Computed values

Within hybrid DFT (HSE06), ordered Ba₁.₅Sr₀.₅Ag₂S₃ (Cm) is found to have a calculated energy gap of 2.4 eV.
Within HSE06+D3, PdSe₂Br₂Cl₄ (P1̄) (at a pressure of 4 GPa) is found to have a calculated energy gap of 2.3 eV.
Within hybrid DFT (HSE06), AgAlO2 (P63/mmc) is found to have a calculated energy gap of 2.9 eV. When AgAlO2 (Pna21) is measured, the optical gap is 2.95 eV (at an unstated temperature, on a powder).
cubic CdF₂ (-1.5% strain applied along the [111] axis) was studied in DD-r2SCANH, where its calculated energy gap equals 7.4 eV. Experimentally, unstrained CdF2 (Fm-3m) has a band gap of 8.0 eV (approximate).
Within M11, Sc2GaN3 (I4/mmm) (at 3 GPa) is found to have a calculated energy gap of 6.9 eV.
Within PBEsol+DMFT, CrNbHfN₃ (Imm2) is found to have a calculated energy gap of 0.0 eV.
Within DFT-LDA, Mg2Si (Fm-3m) (+2% biaxial strain in the (001) plane, other dimensions held) (remark: doubtful: the gap is so narrow that the bands may be crossed or inverted) is found to have a calculated energy gap of 0.1 eV. When unstrained Mg2Si (antifluorite, Fm-3m) is measured, the band gap is 0.77 eV (0 K).
Within HISS, ZrSn₃SSe₇ (P3m1) is found to have a calculated energy gap of 1.3 eV.
Within WC, Ti₆Cd₂Cu (Fmmm) is found to have a calculated energy gap of 0.0 eV.
Within AM05, Ba₅Sb₂OSe (P4/mmm) is found to have a calculated energy gap of 0.9 eV.
Within hybrid DFT (HSE06), LiLa2AuO2Te2 (P-4m2) is found to have a calculated energy gap of 2.0 eV.
Within PBE0, Rb₂NaInI₄ (P2/m) (+1.5% isotropic strain within the (100) plane) is found to have a calculated energy gap of 4.2 eV.
PdNiO₂ (R3̄m) (+1% isotropic strain within the (0001) plane) was studied in hybrid DFT (HSE06), where its calculated energy gap equals 0.0 eV.
Within DFT-LDA, ilmenite-type LiNbO3 (R-3) is found to have a calculated energy gap of 3.9 eV. Experimentally, LiNbO3 (R3c) has a band gap of 4.0 eV (approximate).
Within HSE03, SnGe₂C (R3m) is found to have a calculated energy gap of 0.0 eV.
Within DFT (r2SCAN), FrRuF₆ (R3̄) is found to have a calculated energy gap of 2.1 eV.
Hg₂Pd₃ (C2/m) was studied in hybrid DFT (HSE06), where its calculated energy gap equals 0.0 eV.
CsKSe (F4̄3m) (using the CsKS cell parameters) was studied in r2SCANh, where its calculated energy gap equals 2.9 eV.
CaLa₂Mg (P4/mmm) was studied in mBEEF, where its calculated energy gap equals 0.0 eV.
Ta₃TiC₂Sn₂ (P3m1) was studied in SCAN, where its calculated energy gap equals 0.0 eV.
Within DFT (r2SCAN), SrCa₂LaNi (P4/mmm) (-1.5% isotropic strain within the (100) plane) is found to have a calculated energy gap of 0.0 eV.
Within DFT-LDA, Na₂Mg₂SbBi (P4mm) is found to have a calculated energy gap of 0.5 eV.
Within LC-ωPBE, Ga₂PBi (P4̄m2) (using the Ga₂PSb cell parameters) is found to have a calculated energy gap of 4.5 eV.
pyrite FeS2 (Pa-3) (at 5 GPa) was studied in hybrid DFT (HSE06), where its calculated energy gap equals 2.2 eV.